Simulation summary

## RbCaAs [P63/mmc]
r²SCAN results
density: 3.13 g/cm³
cohesive energy: 2.73 eV/atom

## double perovskite Ca2FeMoO6
r²SCAN+U results
volume: 12 Å³ per atom
measured: volume 11.52 Å³/atom (diffraction)

## CrNiP2 [P63/mmc]
r²SCAN results
largest atomic moment: 1.21 μB
magnetisation: 0.00 T
size of the spin polarisation at Fermi level: 0.0 %
lead of parallel spins over the best other order: -17 meV per magnetic atom

## CsTlCl2 [Fm-3m]
HSEsol results
calculated band gap: 4.7 eV

## AuBe5-type ZrNi5
r²SCAN results
largest atomic moment: 0.70 μB
magnetisation: 0.25 T
size of the spin polarisation at Fermi level: 61 %
lead of parallel spins over the best other order: 63 meV per magnetic atom

## Ac2Ti3O9 [P4/mmm]
r²SCAN results
remark: the crystal is unstable
energy given off on taking up solid Si: 1.25 eV per Si atom

## NaInSe2 [R-3m]
r²SCAN+rVV10 results
volume: 24 Å³ per atom
measured: volume 23.79 Å³/atom (diffraction)

## caesium metaperiodate [I41/amd]
G0W0 with spin-orbit coupling results
calculated band gap: 6.7 eV

## Lu3Ru2Ge3 [Cmcm]
r²SCAN results
volume: 19 Å³ per atom

## CsFe3O4 [P-42c]
r²SCAN+U results
net magnetic moment: 0.4 μB per atom

## Ra3BaO4 [P63/mmc]
HSE06 results
calculated least direct gap: 3.35 eV

## Co7Ir [Fm-3m]
r²SCAN results
calculated band gap: 0.0 eV

## Zr2Be3Si [P-6m2]
r²SCAN results
bulk modulus: 136 GPa

## As5N2S8Cl5 [P1]
r²SCAN+D4 results
volume: 26 Å³ per atom

## Ga2SnTeSe2 [P3m1]
r²SCAN+rVV10 results
net magnetic moment: 0.0 μB per atom

## thiocyanogen [C2/c]
r²SCAN+D4 results
density: 1.69 g/cm³
energy above competing phases: 570 meV/atom

## ScCrF5 [P-1], double counting: following, kelvin: 600
PBEsol+DMFT at 600 K results
magnetic ions' share of the states at the poorer edge of the gap by DMFT, taken as 0 if there is no gap or a wide band sets it: 1 %

## KAuBr3 [I4/mmm]
r²SCAN+rVV10 results
net magnetic moment: 0.0 μB per atom

## U4Ru7Ge6 [Im-3m]
r²SCAN results
volume: 17 Å³ per atom

## NiMn2WO6 [R3]
r²SCAN+U results
density: 6.67 g/cm³

## barium hexafluorostannate [Fm-3m]
PBE results
net magnetic moment: 0.0 μB per atom

## ScTiNi2C4 [P4mm]
r²SCAN results
volume: 10 Å³ per atom

## Ag3Au5S4 [P-1]
DD-r²SCANH with spin-orbit coupling results
calculated band gap: 1.8 eV

## BaLaDyMgSe2S3 [Cmc21]
PBE results
density: 5.09 g/cm³
energy above competing phases: 38 meV/atom

## Cr2AgC [P-6m2]
r²SCAN results
volume: 13 Å³ per atom

## NaGe3P3 [Pmc21]
a fit to the RPA's screening (on r²SCAN's bands) results
inverse range of the screening: 1.18 Å⁻¹

## Pb2V3O9 [P1]
r²SCAN+U results
formation energy: -2.2 eV per atom

## Cs2Au3O2Cl [R-3m]
PBE results
calculated least direct gap: 1.69 eV

## ZrV2S4 [C2/m]
r²SCAN+D4 results
density: 4.13 g/cm³
energy above competing phases: 41 meV/atom

## LuB3C [Cmmm]
r²SCAN results
volume: 11 Å³ per atom

## MgZnO2 [P3m1]
r²SCAN results
volume: 11 Å³ per atom

## LaCuBiSb [P4/nmm]
r²SCAN results
density: 8.52 g/cm³
energy above competing phases: 82 meV/atom
cohesive energy: 3.85 eV/atom
states at Fermi level: 0.38 per eV per atom